DFT-r2SCAN run on Ga3NAs2 (space group C2221), In substituting for Ga (next to 2 N), 1 in 12 finished: a = 5.343 Å, b-axis lattice constant = 15.64 Å, lattice constant c = 5.328 Å, average nearest-neighbor distance at the 2-coordinate dopant site = 2.218 Å, change in cell volume per atom = 2.275 %
DFT (LDA) run on CoRh2Sb (space group #139) finished: DOS within ~0.2 eV of EF = 0.894 states/eV per atom, average vF = 2.572 10⁵ m/s, near-EF spin polarization = -53.60 %, highest spin moment of any atom = 1.564 μ_B [observed: ordered moment 2.24 μB (tetragonal D022 Heusler, single crystal, for Co, 10 K, single-crystal neutron diffraction)]